Computed values

We ran r2SCAN on the neutral point defect Va_{N} (4-fold site) in trigonal AlAs₄In₅N₂ (space group P3m1) (36-atom supercell, elemental reference states) and found that its formation energy is -0.15 eV. We ran MN15-L on the neutral point defect Yᵢ in trigonal Al₃RhSn₂Y₃ (space group P31m) (cell size N_atoms = 27) (remark: doubtful: a label or description may not fit the structure that was computed) and found that its DOS within ~0.4 eV of E_F is 0.475 states/eV per atom. We ran HSE06 on Sc6IrAg5 (space group Cmmm) (remark: doubtful: it includes the strain energy of another functional's geometry) and found that its formation energy from the elements is -0.45 eV/atom. When the point defect As_{Co} in B2 CoFe (sublattice concentration 1/16) is calculated with PBEsol, the DOS within ~0.4 eV of E_F is 0.882 states/eV per atom, the DOS spin polarization near E_F is -57.38 %, the M_tot per cell is 66.9 μB and the largest single-site spin moment (m_max) is 2.674 μB. When Pb substituting for Sr (site 2 of 2) in Ba3Sr4O7 (space group Immm) (1 in 8) is calculated with r2SCAN+SOC, the ΔE_sub is 3.76 eV. When the point defect F_{C} in trigonal CV₂ (space group P-3m1) (sublattice concentration 1/9) is calculated with r2SCAN, the unit-cell parameter a is 2.887 angstrom, the c is 4.506 angstrom, the doped-site bond distance d_avg, averaged over the 6 nearest neighbours is 2.159 angstrom and the change in cell volume per atom is 0.804 %. When tetragonal Cs₂O₄Os (space group I-42m) is calculated with r2SCAN (remark: doubtful: two programs disagree under PBEsol), the electron effective mass m* is 3.46 m_0. We ran r2SCAN on a neutral Ba interstitial in BaGd2O4 (space group Fd-3m) (28-atom cell) (remark: doubtful: a label or description may not fit the structure that was computed) and found that its calculated largest energy gap near the Fermi level is 2.545 eV. We ran PBEsol on the point defect Os_{Fe} in tetragonal FeScSi (space group P4/nmm) (sublattice concentration 1/8) and found that its ΔE_sub is 0.34 eV. We ran rVV10 on a sheet of InGaSSe (space group P3m1) (1 layer) (remark: doubtful) and found that its ionization energy is 6.13 eV. We ran optPBE-vdW on a (1 1 0)-oriented surface of tetragonal Al₅Co₄Mn (space group P4/mmm) (6.0 Å slab) and found that its work function φ is 4.91 eV. When a (11-20)-oriented surface of rhombohedral Br₃InSn (space group R3c) (15.9 Å slab) is calculated with HISS, the calculated bandgap energy is 2.79 eV. We ran HSE06 on BaSrAu2AsP (space group C2221) and found that its atomic volume is 25.5 Å³/atom. When the neutral point defect Va_{Fe} in cubic F₆FeZr (cell size N_atoms = 32) is calculated with r2SCAN, the mean outward relaxation of the nearest neighbours around the defect is 0.107 angstrom and the displacement d_max of the most displaced host atom is 0.107 angstrom. When Nb substituting for Al in delafossite AgAlO2 (space group R-3m) (1 in 13) is calculated with PBEsol, the calculated largest energy gap near the Fermi level is 1.135 eV and the calculated gap between the highest occupied and lowest unoccupied levels is 0.070 eV. In the lab, undoped AgAlO2 (R-3m) shows an optical gap of 3.6 eV (powder, diffuse reflectance). When cubic Ba₂CrO₆Zr (space group Fm-3m) is calculated with HSE06 (remark: doubtful: the cells may be in different spin or electronic states, so their differences needn't come from the stated change), the largest single-site spin moment (m_max) is 2.000 μB. We ran MACE-MPA-0 (machine-learned potential) on the neutral point defect Va_{Mg} (next to 3 S and 1 Te) in rhombohedral Mg₂STe (space group R3m) (64-atom supercell, elemental reference states) and found that its formation energy is 2.51 eV. When orthorhombic Mg₂Mn₂Se₃Te (space group Fmm2) is calculated with CAM-B3LYP (remark: not the ground state), the calculated bandgap energy is 4.99 eV. When tetragonal CoGaPtTi (space group I-4m2) is calculated with PET-OMat-S (machine-learned potential), the lowest zone-center optical phonon frequency (negative if imaginary) is 123.8 1/cm. We ran HSE06 on the (001) surface of K2CdSnS4 (space group I-42m) (13.4 Å film) and found that its ionization energy is 6.41 eV. We ran r2SCAN on Mn substituting for Cu in Cu2HgSnTe4 (space group I-42m) (1 in 8) and found that its unit-cell parameter a is 6.334 angstrom, its c is 12.33 angstrom, its doped-site bond distance d_avg, averaged over the 4 nearest neighbours is 2.727 angstrom and its change in cell volume per atom is 1.633 %. We ran GAM on Cu substituting for Pt in Hf6PtSn (space group Pm-3) (1 in 4) and found that its ΔE_sub is 2.09 eV. When Tl substituting for Ga in In2GaAl3As6 (space group P1) (1 in 4) is calculated with r2SCAN, the ΔE_sub is 1.06 eV. We ran r2SCAN on the (100) surface of GdCoSi3 (space group I4mm) (4.0 Å film) and found that its net magnetization is 1.72 μ_B/atom.